With HSE06, we obtain for MoAu8 in I4/mmm a magnetic moment per atom of 0.44 Bohr magnetons per atom.
Calculations on tetragonal rubidium sodium manganese oxide (RbNa2MnO4) in I-4, #82 with rMS-RPBEl (remark: doubtful) yield a CBM effective mass of 3.04 m_0.
In the lab, unstrained Ta3N5 (Cmcm) shows a volume of 12.73 Å³/atom (diffraction). Calculations on orthorhombic Ta3N5 (under biaxial strain of -0.5% in the (100) plane) with CHGNet 0.3.0 (machine-learned potential) yield a volume of 13.0 Å^3/atom.
Calculations on Na6Si2O7 in P2/c (+1% biaxial strain in the (001) plane) with PBEsol yield a CBM effective mass of 0.46 m_0.
With HSE06, we obtain for kesterite-type Cu2ZnGeS4 a volume of 18.9 Å^3/atom.
With PET-OMat-S (machine-learned potential), we obtain for LaYMgAl in P4mm an E_f of -0.26 eV atom⁻¹.
Calculations on triclinic C20H20F6O4PS12 in P-1, #2 (at 6 gigapascals) with rVV10 yield a wavenumber of the lowest-lying optical phonon at the Brillouin zone centre (negative if imaginary) of 51.25 1/cm.
With PBEsol, we obtain for monoclinic Co-Pd compound Co3Pd8 in C2/m, #12 an electronic density of states near the Fermi level (within about 0.4 eV) of 1.215 states/eV per atom, a spin polarization around the Fermi energy of -55.32 % and a max. atomic spin moment ms of 2.116 μ_B.
Calculations on tetragonal In4GeSb2Te in I-42m, #121 with PET-OMAD-S+D3(BJ) (machine-learned potential) yield a volume of 32.2 Å^3/atom.
With PBEsol, we obtain for SrAuSeF in P4/nmm (remark: doubtful: the gap is so narrow that the bands may be inverted) a CBM effective mass of 0.14 m_0.
As measured, BeO (P63mc) has a Poisson's ratio of 0.26 (ceramic, 99.5% BeO). With N12, we obtain for cubic beryllium oxide (BeO) in Fm-3m, #225 a polycrystalline Poisson's ratio ν (Hill average) of 0.202.
Calculations on tetragonal Ba-In-Al compound BaIn6Al2 in P4/mmm, #123 with optPBE-vdW (remark: doubtful) yield an electronic density of states near the Fermi level (within about 0.2 eV) of 0.500 states/eV per atom.
Calculations on TaFeGa5 in P4/mmm (-2.25% biaxial strain in the (001) plane) with PBEsol yield an optical reflectivity at a wavelength of 589 nm of 51.01 %, a refractive index at 589 nm of 3.191, an absorption index k at 589 nm of 2.913, a refractive index at 193 nm of 1.415 and an absorption index k at 193 nm of 3.097.
When WP2 (Cmc21) is measured, the volume is 14.64 Å³/atom (diffraction). Calculations on WP2 in Cmc21 with PET-MAD-S 1.6 (machine-learned potential) yield a volume of 14.8 Å^3/atom.
Calculations on hexagonal Sc2AsSb in P63/mmc, #194 with HSE03 yield an electronic density of states near the Fermi level (within about 0.2 eV) of 0.159 states/eV per atom.
As measured, unstrained Ag2SiO3 (P212121) has a volume of 13.35 Å³/atom (diffraction). Calculations on orthorhombic Ag2SiO3 in P212121, #19 (under biaxial strain of +1.5% in the (001) plane) with PBEsol yield a volume of 13.2 Å^3/atom.
Calculations on ZnIn2GeO6 in R3 (-2.4% uniaxial strain along [0001], other dimensions held) with MACE-MPA-0+D3(BJ) (machine-learned potential) yield an elastic strain energy of 4.201 meV/atom and a tension-positive uniaxial stress of -5.010 GPa.
With PET-OMat-S (machine-learned potential), we obtain for Ru4PtNi in P3m1 a c44 of 95.47 GPa, a polycrystalline Poisson's ratio ν (Hill average) of 0.305, a longitudinal wave speed cL in a polycrystal of 5.664 km/s, a polycrystalline shear wave velocity of 3.002 km/s and a Debye temperature derived from elastic moduli of 417.5 K.
With HSE06, we obtain for cubic barium zirconium oxide (Ba6ZrO8) in Fm-3m, #225 (sheared by +2.25% between the [110] and [001] axes) a calculated smallest direct gap of 4.020 eV, an elastic strain energy of 1.336 meV/atom and a shearing stress of 0.933 GPa.
With HSE06, we obtain for tetragonal Sr4Sb2Se in I4/mmm, #139 an E_f of -1.30 eV atom⁻¹.
Calculations on tetragonal Ir-Cu-Al compound Ir3CuAl4 in P4/mmm, #123 with r2SCAN yield a volume of 13.3 Å^3/atom.
With r2SCAN, we obtain for monoclinic zinc aluminum tin nitride (ZnAl2SnN4) in Pm, #6 a volume of 11.9 Å^3/atom.
Calculations on InGa6As3Sb4 in R3m (-3% biaxial strain in the (0001) plane, other dimensions held) with r2SCAN yield a mean nearest-neighbour distance of 2.519 angstrom, a minimum distance from Ga to its nearest neighbors of 2.427 angstrom and a longest Ga–X distance (X = first-shell neighbor) of 2.629 angstrom.
With sX-LDA, we obtain for rhombohedral CrP2Se6 in R3, #146 a calculated Eg of 0.00 eV.